Simulation summary

At the HSE06 level, trigonal Be2LiNaP2 (P-3m1, trigonal) shows a calculated direct band gap of 2.748 eV.
In experiments on unstrained AgGaTe2 (I-42d), the band gap is 1.32 eV. At the HSE06 level, AgGaTe2 (I-42d) (+1.2% shear strain between [100] and [001]) shows a calculated direct band gap of 1.187 eV, an energy difference ΔE with respect to the unstrained lattice of 0.345 meV/atom and a shear stress of 0.298 GPa.